Task: estimate the AM05 result for A15 V3Ge [Pm-3n].
Answer: calculated band gap 0.00 eV
In experiments on V3Ge (Pm-3n), the band gap is 0 eV (a metal, no gap).

Q: What does vdW-DF-cx give for rhombohedral BiK3F6 [R3]?
A: The calculated band gap is 4.93 eV.

Q: What does hybrid DFT (HSE06) give for orthorhombic GeBr2 [P212121]?
A: The calculated band gap is 2.27 eV.

Task: estimate the HSE06+D3(BJ) result for rhombohedral PtTe [R-3m] (+2.4% strain along [1-100], no Poisson relaxation).
Answer: calculated band gap 0.00 eV
In the lab, unstrained PtTe (R-3m) shows a band gap of 0 eV (a metal, no gap).

Q: What does DFT (PBEsol) give for tetragonal MgSrSb [I4/mmm] (pressurized to 8 GPa)?
A: The calculated band gap is 0.00 eV.

Task: estimate the optB88-vdW result for orthorhombic Al2MoTi2 [Amm2].
Answer: calculated band gap 0.00 eV

Q: What does DFT (PBEsol) give for orthorhombic GaIn3P3As [Amm2]?
A: The calculated band gap is 0.39 eV.

Task: estimate the r2SCAN+D3(BJ)-ATM result for cubic InAgTi6 [Pm-3].
Answer: calculated band gap 0.00 eV

Q: What does DFT (PBEsol) give for ZnCd2Ge3As6 [C2]?
A: The calculated band gap is 0.00 eV.

Q: What does GW (G0W0@r2SCAN) give for chalcopyrite GaAgS2?
A: The calculated band gap is 2.29 eV.
In experiments on it, the band gap is 2.7 eV (300 K, thermal gap).

Q: What does DFT (r2SCAN) give for rhombohedral ZrSn2Se6 [R-3] (-1.2% isotropic strain within the (0001) plane)?
A: The calculated band gap is 0.48 eV.

Task: estimate the HISS+SOC result for orthorhombic WRuO5 [Amm2].
Answer: calculated band gap 0.00 eV